First-principles data

Within r²SCAN, Mg1 Os1 Si2 Sr2 (space group No. 129) (elements: metals) is found to have a ΔE for the lowest-energy site swap of two unlike atoms of 2.38 eV. Be1 Pd2 (space group No. 139) was studied in r²SCAN, where its formation enthalpy equals -0.50 eV per atom. CoSnGe (space group F-43m) was studied in r²SCAN, where its magnetic moment per atom equals 0.00 Bohr magnetons per atom. HoBeSi (space group P-6m2) was studied in anisotropic Eliashberg theory in r2SCAN, where its Tc (anisotropic Eliashberg, r2SCAN) equals 0.0 K. Within r²SCAN, YGG (YGG) is found to have a mean atomic volume of 11.6 A^3/atom. Measurements on it find a volume of 11.55 Å³/atom (diffraction). the (001) Al1 Lu2 Ru1 surface (space group No. 123) was studied in r²SCAN, where its E_surf equals 1.38 J/m2. the (11-20) Al3 Mn1 Ta2 surface (space group No. 194) was studied in r²SCAN, where its E_surf equals 2.15 J/m2. GdCuHg10Se4S8 (space group P1) was studied in r2SCAN+rVV10, where its mean atomic volume equals 26.2 A^3/atom. Within r²SCAN, La10 O3 Si8 (space group No. 191) is found to have an elongation of the crystal's equilibrium form of 1.21, a Wulff shape flatness of 1, a percentage area of the main crystallographic form in the equilibrium habit of 48 %, a weighted surface energy of the Wulff shape of 0.98 J/m2, a formation energy of a 5 nm nanoparticle of -1.306 eV per atom and a Wulff shape sphericity Ψ of 0.95. Within r2SCAN+rVV10, F1 Li3 O8 Tc2 (space group No. 62) is found to have a formation enthalpy of -1.99 eV per atom. H1 Hf3 Hg3 Os4 Zr3 (space group No. 44) (nonmagnetic calculation) was studied in r²SCAN, where its theoretical electronic band gap equals 0.00 eV. In3 O12 Rb1 Ta3 W1 (space group No. 166) was studied in r²SCAN, where its density equals 7.54 g/cm^3, its E_compound − E_competing phases equals 85 meV/atom, its cohesive energy equals 6.08 eV per atom and its DOS at the Fermi level equals 0.17 per eV per atom. Within GGA-PBEsol, Cu1 Li4 Mg1 Pd4 (space group No. 65) is found to have a formation enthalpy of -0.37 eV per atom. In5 Ir1 Sm3 (space group No. 189) was studied in r²SCAN, where its shear modulus equals 45 GPa and its tensile modulus equals 113 GPa. the (111) B3 Fe11 surface (space group No. 225) was studied in r²SCAN, where its E_surf equals 2.38 J/m2. the (110) In1 O24 Sn7 Sr8 surface (space group No. 2) was studied in r²SCAN, where its E_surf equals 1.34 J/m2.